Computed values

| formula | symmetry | system | experiment | theory | calculated band gap [eV] |
|---|---|---|---|---|---|
| Ba₂RuNbO₆ | P4/mmm, No. 123 | - | - | DFT (PBE) | 0.00 |
| ScZnAlO₄ | R3m, No. 160 | -3% biaxial strain in the (0001) plane | - | vdW-DF-cx | 3.38 |
| Cd2ZnSeTe2 | Imm2 | +3% biaxial strain in the (100) plane | - | GLLB-SC | 0.74 |
| CsSrBr₃ | Pnma, No. 62 | +3% biaxial strain in the (001) plane | - | DFT (PBEsol) | 4.23 |
| ordered AlP₀.₆As₀.₄ | I-4m2, No. 119 | -2.25% biaxial strain in the (110) plane | - | HSEsol | 1.87 |
| ordered Ge₀.₂₅Si₀.₇₅ | Fmm2, No. 42 | - | - | mBJ | 0.82 |
| wurtzite LiCl | - | at 4 GPa | LiCl (NaCl structure, Fm-3m) at ambient pressure: band gap = 9.4 eV | GW (G0W0@PBE) | 9.17 |
| ordered Ga₀.₅Al₀.₅BP₂ | Pmm2, No. 25 | - | - | DFT (PBEsol) | 0.00 |
| Ti3AlSi | Pm-3m | - | - | AM05 | 0.00 |
| TaNbO₅ | C2/m, No. 12 | +1% uniaxial strain along [010] | - | DFT (PBE) | 1.79 |
| 15R-SiC | R3m, No. 160 | - | band gap = 3.0 eV (15R, indirect) | DFT (PBE) | 1.97 |
| MgI₂ | - | 2D form | - | PW91 | 3.67 |
| W3MoSe6Te2 | Pm | - | - | DFT (PBEsol) | 0.83 |
| Al2GeSiO7 | Cm | - | - | GW (G0W0@PBE) | 6.48 |
| ordered Cd₀.₅Zn₀.₅Sn₂O₅ | Amm2, No. 38 | - | - | HSE06@PBE | 2.35 |
| Ge₂Si | I-4m2, No. 119 | +2% biaxial strain in the (110) plane, other dimensions held | - | PBE0@PBE | 1.50 |
| Rb2PtH6 | Fm-3m | on the lattice of Cs2PtH6 | - | GW (G0W0@PBE) | 6.59 |
| Ta₂WPtSi₄ | Pm, No. 6 | +0.75% uniaxial strain along [010] | - | DFT (PBEsol) | 0.00 |
| PbMgSSe | Pmm2, No. 25 | - | - | hybrid DFT (HSE06) | 1.26 |
| TaSiC₂ | P3m1, No. 156 | - | - | DFT-LDA | 0.00 |
| fluorite-type CoSi2 | Fm-3m | -2.25% biaxial strain in the (110) plane | - | DFT (PBE) | 0.00 |
| beta-Ge₃N₄ | P6₃/m, No. 176 | - | - | HSE06@PBE | 3.63 |
| VTaO₄ | I-4m2, No. 119 | spins ferromagnetic | - | DFT (PBEsol) | 0.00 |
| ordered Cd₀.₅Zn₀.₅S₀.₅Se₀.₅ | P3m1, No. 156 | - | Cd0.5Zn0.5S0.5Se0.5 (wurtzite, P63mc): band gap = 2.43 eV (film, 300 K, optical transmission) | HSE06@PBE | 1.54 |
| ordered GeS₀.₂₅Se₀.₅Te₀.₂₅ | Pm, No. 6 | -2.25% uniaxial strain along [010] | - | GW (G0W0@PBE) | 0.71 |
| Sr₂OCl₂ | Cmmm, No. 65 | at 1.5 GPa | - | GLLB-SC | 7.07 |
| HfGeO4 | Cmmm | +1.5% uniaxial strain along [010] | - | revTPSS | 1.59 |
| Ti2Sn3O10 | P42/mnm | - | - | hybrid DFT (HSE06) | 3.38 |
| CdZn4S5 | R3m | +2.4% biaxial strain in the (0001) plane | CdZn4S5 (alloy, F-43m): band gap = 3.25 eV (film, 190 nm, optical absorption) | DFT-LDA | 1.40 |
| wurtzite GaN | P63mc | - | band gap = 3.44 eV (direct) | GW (G0W0@PBE) | 3.13 |
| Rb₅PH₂ | P4/mmm, No. 123 | - | - | PBE0 | 1.49 |
| Ga7AlP8 | P3m1 | - | - | DFT (PBEsol) | 1.32 |